[DFT-r2SCAN] Pb₇S₅Se₂ (R3̄m, #166), under 4 GPa pressure: volume = 25.8 Å³/atom
[PET-OMat-S (machine-learned potential)] Ge₆Se₅Te (C2/m, #12), under 4 GPa pressure: volume = 22.0 Å³/atom
[DFT-HSE06] BiAgSr (P6̄m2, #187): volume = 31.4 Å³/atom; vs measured: BiAgSr (P63/mmc): volume = 29.10 Å³/atom (diffraction)
[DFT-PBEsol] cubic WCaBa₂O₆: volume = 14.6 Å³/atom; vs measured: WCaBa2O6 (I4/m): volume = 14.76 Å³/atom (diffraction)